Computed values

HSE06 run on orthorhombic Rb2C3O3N3H (space group #63) finished: theoretical direct band gap = 6.03 eV, bandgap calculated with spin–orbit coupling (SOC) = 6.02 eV [lab value: optical gap 4.96 eV (UV absorption cut-off edge)]
r²SCAN run on orthorhombic SrIn4Ge2 (space group #65) finished: ħω_p (intraband, unscreened) = 5.52 eV, unscreened plasma energy (minimum over polarisation directions) = 4.94 eV, lowest plasmon excitation energy = 11.62 eV, quasi-static Q_LSPR (−ε_1/ε_2) at 633 nm = 0.63, opaque-surface solar absorptance α_sol = 26 %, daylight transmission at 10 nm thickness = 17 %